{"compound": "Hf3C2F", "space_group": "No. 164", "method": "PBEsol", "mean atomic volume [Å^3/atom]": 13.0}
{"compound": "hafnium trisulphide", "space_group": "No. 11", "system": "-4.5% uniaxial deformation along [010]", "method": "r²SCAN+D3(BJ)", "lattice constant a [Å]": 5.124, "b [Å]": 3.423, "unit cell dimension c [Å]": 9.067, "crystal density [g cm⁻³]": 5.782, "average nearest-neighbor distance [Å]": 2.309, "shortest Hf–neighbor distance in the first coordination shell [Å]": 2.546, "measured": "HfS3 (monoclinic ZrSe3-type, P21/m): a = 5.114, b = 3.608, c = 8.974 Å (powder XRD, on the paper's own axes); unstrained HfS3 (P21/m): density 5.7 g/cm³"}
{"compound": "Ba2AuCuAl6", "space_group": "R-3m", "method": "PBEsol", "elastic tensor component C33 [GPa]": 103.2, "elastic tensor component C44 [GPa]": 24.74, "νH": 0.286, "longitudinal sound velocity vl (polycrystalline) [km s⁻¹]": 4.481, "aggregate shear-wave velocity VS [km s⁻¹]": 2.452, "elastic Debye temperature θD [K]": 286.6}
{"compound": "Mg2Cd4TeSSe4", "space_group": "No. 12", "system": "(001) plane strained biaxially by -2.25%, remaining dimensions unchanged", "method": "r²SCAN", "remark": "without LO-TO splitting", "highest phonon wavenumber at q = 0 (without LO–TO splitting) [cm⁻¹]": 250}